formula & symmetry & case & method & remark & result & observed \\
\hline
WMo3Se8 & Pmm2 & -1.5% biaxial strain in the (010) plane & rev-vdW-DF2 & - & hole eff. mass (directional harmonic avg.) 1.104 m₀; strain energy E$_{s}$ 6.635 meV/atom; avg. in-plane stress (+ = tension) -3.417 GPa & - \\
NiCuAl & P3m1 & - & DFT (PBEsol) & - & B$_{0}$ 150 GPa & - \\
TiGeO4 & Pmmm & -1% uniaxial strain along [100] & DFT (PBE) & - & m$_{e}$* 0.50 m₀ & - \\
ZrMoN$_{2}$ & P-3m1 & +3% isotropic strain within the (11-20) plane & DFT (PBE) & - & theoretical electronic band gap 0.00 eV & - \\
Ag$_{2}$S & Pn-3m & - & DFT (PBEsol) & - & theoretical min. direct gap 1.647 eV & Ag2S (P21/c): band gap = 1.1 eV (approximate) \\
SrCaAl$_{4}$Si$_{4}$ & P2/m & (001) biaxial strain, ε$_{∥}$ = -3%, ε$_{⊥}$ = 0 & MACE-MPA-0 (machine-learned potential) & - & strain energy E$_{s}$ 19.72 meV/atom; avg. in-plane stress (+ = tension) -5.167 GPa & - \\
Fe2Si & P63/mmc & - & DFT (PBEsol) & - & cell length a 3.954 angstrom; unit cell dimension c 4.799 angstrom; ρ 7.142 g/cc; nearest-neighbor distance averaged over all atoms 2.322 angstrom & Fe2Si (phase not stated): density = 7 g/cm³ \\
Pb$_{2}$CaTa$_{3}$O$_{9}$ & P4/mmm & - & DFT (PBEsol) & - & D(E) averaged from about 0.4 eV below to about 0.4 eV above E$_{F}$ 0.353 states/eV per atom & - \\
anatase-type SnO$_{2}$ & I4$_{1}$/amd & -3% uniaxial strain parallel to [110] & HSE06@PBE & - & theoretical min. direct gap 3.576 eV & unstrained SnO2 (rutile, P42/mnm): band gap = 3.7 eV \\
SnGeTe$_{2}$ & Pmn2$_{1}$ & -0.8% isotropic strain within the (010) plane & optB88-vdW & - & theoretical min. direct gap 0.450 eV & - \\
In$_{6}$AlP$_{7}$ & R3m & - & revPBE+D3(BJ) & - & V/N 24.5 Å³/atom & - \\
NaLiGa$_{2}$Se$_{4}$ & C222$_{1}$ & - & B3LYP & - & theoretical min. direct gap 3.207 eV & - \\
InGa$_{3}$O$_{6}$ & R3 & +1% isotropic strain within the (0001) plane & GFN1-xTB (tight binding) & - & V/N 11.2 Å³/atom & - \\
Zn$_{6}$B$_{2}$C$_{3}$O$_{3}$ & Pmm2 & at 12 gigapascals & DFT-LDA & - & D(E) averaged from about 0.4 eV below to about 0.4 eV above E$_{F}$ 0.197 states/eV per atom & - \\
W$_{4}$S$_{3}$Se$_{4}$Te & Cm & +1.6% uniaxial strain parallel to [010] & rev-vdW-DF2 & doubtful & m$_{e}$* 0.57 m₀ & - \\
SiC & P6$_{3}$mc & - & DFT (r2SCAN) & - & cell length a 3.078 angstrom; unit cell dimension c 40.28 angstrom; ρ 3.225 g/cc; nearest-neighbor distance averaged over all atoms 1.884 angstrom; shortest interatomic distance involving Si 1.883 angstrom & SiC (2H wurtzite, P63mc): density = 3.2 g/cm³ (single crystal, X-ray density, X-ray diffraction) \\
Mo$_{5}$Ge$_{3}$ & I4/mcm & -1.6% isotropic strain within the (001) plane & DFT (r2SCAN) & - & V/N 14.7 Å³/atom & - \\
B11 TiCu & - & - & AM05 & - & D(E) averaged from about 0.2 eV below to about 0.2 eV above E$_{F}$ 0.592 states/eV per atom; mean magnitude of the group velocity on the Fermi surface 3.785 10⁵ m/s & - \\
In2Ga5AlP8 & P3m1 & - & HSE06@PBE & - & theoretical min. direct gap 1.488 eV & - \\
TaNbAsP & Imm2 & (010) biaxial strain, ε$_{∥}$ = -3.6%, ε$_{⊥}$ = 0 & DFT (PBE) & - & D(E) averaged from about 0.2 eV below to about 0.2 eV above E$_{F}$ 0.137 states/eV per atom; strain energy E$_{s}$ 57.92 meV/atom; avg. in-plane stress (+ = tension) -16.72 GPa & - \\
GaAl$_{2}$InO$_{6}$ & R3 & [1-100], [0001] shear strain component = +0.75% & GLLB-SC & doubtful: the differences between the cells may be largely numerical noise or rounding & m$_{e}$* 0.35 m₀ & - \\
rocksalt CsCl & Fm-3m & - & DFT (PBE) & without LO-TO splitting & top zone-centre optical mode 87 1/cm & CsCl (Pm-3m): highest zone-centre phonon = 101 cm⁻¹ (film, far-infrared transmission) \\
Ca$_{3}$P$_{2}$ & P-3m1 & -2% uniaxial strain parallel to [11-20] & DFT (PBEsol) & - & cell length a 4.670 angstrom; unit cell dimension c 6.801 angstrom; ρ 2.374 g/cc; nearest-neighbor distance averaged over all atoms 2.844 angstrom; shortest center-to-vertex distance in the Ca coordination polyhedron 2.786 angstrom; d$_{max}$ from Ca to its first coordination shell 3.539 angstrom & unstrained Ca3P2 (phase not stated): density = 2.51 g/cm³ \\
LaNiBN & P4/nmm & - & DFT (r2SCAN) & - & V/N 13.0 Å³/atom & volume = 13.29 Å³/atom (diffraction) \\